## lanthanum oxyselenide [P-3m1, No. 164]
PBEsol results
calculated electronic band gap: 2.34 eV

## AlAg5 [P4/mmm, No. 123]
HISS results
calculated electronic band gap: 0.00 eV

## Zn3RuY4 [P4/mmm, No. 123]
HSE06 results
calculated electronic band gap: 0.00 eV

## Zn6Se5S [P31m]
HSE06 results
calculated electronic band gap: 2.61 eV

## Mg2ZnC3N6 [C2/m], at 16 GPa
HSE06 results
calculated electronic band gap: 4.56 eV

## PtBaGe3 [I4mm, No. 107]
HSE06 results
calculated electronic band gap: 0.00 eV

## Ca2PtO4 [Cmmm]
evGW0@r2SCAN results
calculated electronic band gap: 3.83 eV

## SnHfO4 [Cmmm, No. 65], ε_biax = -0.5% in the (001) plane
HSE06 results
calculated electronic band gap: 4.16 eV

## PdBaO3 [C2/m, No. 12]
PBEsol0 results
calculated electronic band gap: 3.91 eV

## cadmium monosulfide [P63mc, No. 186], P = 10 GPa
MS-PBEl results
calculated electronic band gap: 1.78 eV
experiment: CdS (wurtzite, zincblende) at ambient pressure: band gap 2.42 eV (300 K, direct)

## Al2Ga3N4P [R3m, No. 160]
HISS results
calculated electronic band gap: 0.00 eV

## ordered MgHf0.5Ti0.5N2 [P2/m, No. 10]
LDA (VWN) results
calculated electronic band gap: 0.52 eV

## MgN6 [Fddd]
HSE12s results
calculated electronic band gap: 5.69 eV

## ZrV2C [P63/mmc]
HSE06 results
calculated electronic band gap: 0.00 eV

## AlNb2TaB8 [P6/mmm, No. 191]
HISS+SOC results
calculated electronic band gap: 0.00 eV

## ZnCd2BeTe4 [R3m, No. 160]
HSE06 results
calculated electronic band gap: 1.92 eV

## ZnRb4P2 [R-3m, No. 166]
HISS results
calculated electronic band gap: 1.60 eV

## MoSi2-type PdTi2 [I4/mmm, No. 139], -1.5% strain applied along the [100] axis
r2SCAN+SOC results
calculated electronic band gap: 0.00 eV

## Mo4Se3 [R-3m, No. 166], same cell size and shape as Bi4Se3
PBEsol+DMFT results
calculated electronic band gap: 0.00 eV

## AlCuNiHf [Imm2, No. 44]
HSE06 results
calculated electronic band gap: 0.00 eV

## Ga4Zn3Y [P4/mmm, No. 123]
HSE06 results
calculated electronic band gap: 0.00 eV

## CaIrGaAl [R3m]
HSE06 results
calculated electronic band gap: 0.00 eV

## RhNaCs2Cl6 [Fm-3m, No. 225]
LDA results
calculated electronic band gap: 1.21 eV

## 3R-tungsten(IV) sulfide, applied [1-100]–[11-20] shear of +1.5%
DD-PBE0 results
calculated electronic band gap: 1.43 eV
experiment: unstrained WS2 (3R, R3m): optical gap 2.07 eV

## Ga4BAs5 [R3m], +1% uniaxial strain along [11-20], other dimensions held
PBE0 results
calculated electronic band gap: 1.23 eV

## Zn3HfCd2 [P4/mmm, No. 123], same cell size and shape as Mg2HfZn3
HSE06 results
calculated electronic band gap: 0.00 eV

## SnPd [P63/mmc, No. 194]
BLYP results
calculated electronic band gap: 0.00 eV
experiment: SnPd (B31, Pnma): band gap 0 eV (a metal, no gap)

## ScZnAlO4 [R3m]
PBE0 results
calculated electronic band gap: 5.79 eV

## ordered Mg0.5Hg0.5S [R3m, No. 160], same cell size and shape as MgCdS2
HSE06 results
calculated electronic band gap: 1.75 eV

## ordered In0.5Ga1.5O3 [R-3, No. 148], same cell size and shape as InAl3O6
HSE06 results
calculated electronic band gap: 4.77 eV
experiment: In0.5Ga1.5O3 (alloy): band gap 4.55 eV (film)

## VTaB4 [Immm, No. 71]
optB88-vdW results
calculated electronic band gap: 0.00 eV

## MnP-type PtGe [Pnma], +3% biaxial strain in the (001) plane
LDA results
calculated electronic band gap: 0.00 eV
experiment: unstrained PtGe (Pnma): band gap 0 eV (a metal, no gap)